trigonal Mg3STe2(11-20) (space group P3m1), 10.9 Å thick film by HSE06@PBE -> calculated band gap 3.1 eV
hexagonal AlSrSi(11-20) (space group P-6m2), 8.5 Å thick film by WC -> work function 3.7 eV
GaAs, (10-10) film, about 10 Å thick, with N for the outermost As by PBE -> ionization potential 4.9 eV
sulvanite-type copper tantalum selenide by r2SCAN -> static dielectric constant 7
orthorhombic Nb2TaCN2 (space group Immm), neutral Vac(Nb), calculated in a cell of 30 atoms by PBEsol -> mean outward shift of the defect site's first shell of neighbours 0.006 Å, largest shift of a host atom 0.120 Å
perovskite KNiF3 (space group Pm-3m) by PBEsol (remark: doubtful: a missing or small moment may come from starting with too little spin, or none) -> lattice constant a 3.953 Å [measured: a = 4.01 Å (perovskite)]
rhombohedral BiFeO3 (space group R3c), Pb substituting for Bi, 1 in 6 by PBE -> net spin moment of the cell 1.003 μB, largest spin moment on one atom 3.697 μB
macedonite (lead titanate), neutral Pb(Ti), calculated in a cell of 30 atoms by PW91 -> calculated widest gap near the Fermi level 1.785 eV, calculated gap between filled and empty levels 1.785 eV
rhombohedral Bi2LiKO6 (space group R32) by r2SCAN -> electron effective mass 0.97 m_e
Al3GaO6 (space group Cm) by HSE06@PBE -> calculated widest gap near the Fermi level 5.455 eV, calculated gap between filled and empty levels 5.455 eV [measured: Al3GaO6 (alloy, R-3c): band gap = 7.88 eV (film, XPS energy-loss onset)]
monoclinic Pt2GeSi(010) (space group P21/m), 5.5 Å thick film by PBEsol -> work function 4.8 eV
tetragonal ZnLaSbO (space group P4/nmm), neutral Vac(Zn), calculated in a cell of 32 atoms by r2SCAN -> calculated widest gap near the Fermi level 0.416 eV, calculated gap between filled and empty levels 0.000 eV
TaGeSi (space group P3212), (0001) surface, 6.7 Å film by PBEsol -> mean distance to the nearest neighbour 2.617 Å, distance between the film's outermost nuclei 4.759 Å, shortest distance between two atoms 2.530 Å
tetragonal zirconia(100), 10.8 Å thick film by PBE0@PBE -> calculated band gap 6.1 eV [measured: bulk ZrO2 (tetragonal, P42/nmc): band gap = 5.8 eV]
rhombohedral Fe3Bi3S8 (space group R-3m) by PET-OMat-S (machine-learned potential) -> volume 23 Å³/atom
Al3Sn (space group I4/mmm) by r2SCAN -> density of states within about 0.4 eV of the Fermi level 0.445 states/eV per atom